Calculated properties

According to DFT (PBEsol), rutile titanium dioxide (P4$_2$/mnm) (biaxially strained by +1% in the (001) plane, cell otherwise fixed) (remark: without LO-TO splitting) has an ω$_{max}$(Γ) of 771 1/cm. In experiments on unstrained TiO2 (rutile, P42/mnm), the highest zone-centre phonon is 826 cm⁻¹ (B2g, highest Raman-active mode). According to EAM (force field), W$_2$Mo (P$\bar{3}$m1) (biaxial ε$_∥$ = -1.5%, (0001) plane) (remark: without LO-TO splitting) has an ω$_{max}$(Γ) of 255 1/cm. According to DFT (LDA), gallium bismuthide (F$\bar{4}$3m) (same cell size and shape as GaSb) (remark: without LO-TO splitting) has an ω$_{max}$(Γ) of 213 1/cm. At the DFT (PBEsol) level, cubic PbTiO3 (Pm-3m) (remark: without LO-TO splitting) shows an ω$_{max}$(Γ) of 487 1/cm. Measurements on PbTiO3 (tetragonal perovskite, P4mm) find a highest zone-centre phonon of 626.8 cm⁻¹ (ceramic, 300 K, unpolarised Raman). At the MACE-MPA-0+D3(BJ) (machine-learned potential) level, InGa$_5$As$_6$ (P3m1) (ε_[0001] = -1%, uniaxial) (remark: without LO-TO splitting) shows an ω$_{max}$(Γ) of 262 1/cm. At the SevenNet-l3i5 (machine-learned potential) level, Mg2CdZnSe4 (C2/m) (remark: without LO-TO splitting) shows an ω$_{max}$(Γ) of 226 1/cm. According to PET-OMAD-S (machine-learned potential), Mg$_2$AuAg (Fm$\bar{3}$m) (remark: without LO-TO splitting) has an ω$_{max}$(Γ) of 254 1/cm. According to PBE+D3(BJ), titanium disulfide (P$\bar{3}$m1) (biaxial ε$_∥$ = +1%, (0001) plane) (remark: without LO-TO splitting) has an ω$_{max}$(Γ) of 374 1/cm. According to DFT (PBEsol), MnFe (P$\bar{6}$m2) (remark: without LO-TO splitting) has an ω$_{max}$(Γ) of 275 1/cm. At the PET-OMat-S (machine-learned potential) level, ZrMg3 (Pm-3m) (remark: without LO-TO splitting) shows an ω$_{max}$(Γ) of 255 1/cm. At the PET-OMat-S (machine-learned potential) level, Na4BN2Cl (P4/mmm) (on the lattice of Cu4BN2Cl) (remark: without LO-TO splitting) shows an ω$_{max}$(Γ) of 1672 1/cm. According to DFT (LDA), B1 cesium fluoride (biaxial ε$_∥$ = +4.5%, (001) plane) (remark: without LO-TO splitting) has an ω$_{max}$(Γ) of 166 1/cm. Experimentally, CsF (Fm-3m) has a highest zone-centre phonon of 127 cm⁻¹ (film, far-infrared transmission). At the SevenNet-l3i5 (machine-learned potential) level, Ba2Zr2SSe5 (Amm2) (remark: without LO-TO splitting) shows an ω$_{max}$(Γ) of 332 1/cm. At the PET-OMat-S (machine-learned potential) level, Na$_6$SiTe (P$\bar{6}$m2) (remark: without LO-TO splitting) shows an ω$_{max}$(Γ) of 227 1/cm. At the SevenNet-l3i5 (machine-learned potential) level, cadmium tin nitride (P3m1) (remark: without LO-TO splitting) shows an ω$_{max}$(Γ) of 631 1/cm. At the PET-MAD-S 1.6+D3(BJ) (machine-learned potential) level, Li$_3$BiSe$_3$ (R3c) (remark: without LO-TO splitting) shows an ω$_{max}$(Γ) of 406 1/cm.